Ag (space group Fm-3m), (311) surface, 15.9 Å film by HISS → work function 3.98 eV [expt.: Ag (fcc, Fm-3m): work function 4.3 eV]
TaCuGaAl (space group Pmmm), neutral Ta vacancy, 32-atom cell by HISS → density of states within about 0.4 eV of the Fermi level 0.193 states/eV per atom
marrite (AgPbAsS3), (001) slab, 3.6-Å-thick slab by DFT (PBEsol) → ionization potential 5.10 eV
U2N2Te (space group P-3m1) by HSE06 hybrid DFT → density of states within about 0.4 eV of the Fermi level 0.404 states/eV per atom, spin polarisation near the Fermi level 99.48 %, largest spin moment on one atom 1.582 μB
AgAlO2 (space group P63/mmc) by HSE06 hybrid DFT → calculated widest gap near the Fermi level 2.885 eV, calculated gap between filled and empty levels 2.885 eV [expt.: AgAlO2 (Pna21): band gap 2.95 eV (powder)]
MoAlSb (space group I4mm, no. 107) by DFT (PBEsol) → formation energy -0.18 eV/atom
Sr2Zn3InAl4 (space group C222), Ga substituting for Zn (4-fold site), 1 in 9 by DFT (PBEsol) (remark: doubtful) → substitution energy -0.21 eV
MoB (space group I41/amd, no. 141), (100) slab, 4.7-Å-thick slab by r2SCAN meta-GGA → mean distance to the nearest neighbour 2.021 Å, distance between the film's outermost nuclei 3.044 Å, shortest distance between two atoms 1.781 Å
BiSbIn2O6 (space group R3, no. 146) by MACE-MPA-0 (machine-learned potential) → shear modulus (Hill average) 24.32 GPa, Young's modulus (Hill average) 63.79 GPa, highest zone-centre vibration of the computed cell 587.7 cm⁻¹, energy of mixing from BiInO3 and SbInO3 in the R3c structure 9.299 meV/atom, Poisson's ratio (Hill average) 0.311, longitudinal speed of sound in a polycrystal 3.543 km/s
Ta2Nb3V2N7 (space group P3m1, no. 156), chlorine incorporated on the nitrogen sublattice (site 4 of 7), 14.3% Cl-doped by r2SCAN meta-GGA → calculated gap between filled and empty levels 0.000 eV
WSTe (space group R3m, no. 160), sheet, 1 layer thick by PBEsol+D3(BJ)+SOC (remark: doubtful) → electron affinity 4.53 eV
NbMo3S3Se5 (space group Cm, no. 8), bismuth incorporated on the sulfur sublattice (next to 2 Mo and 1 Nb), 1/6 substitution by optB88-vdW (remark: doubtful: it includes the strain energy of another functional's geometry) → substitution energy 2.29 eV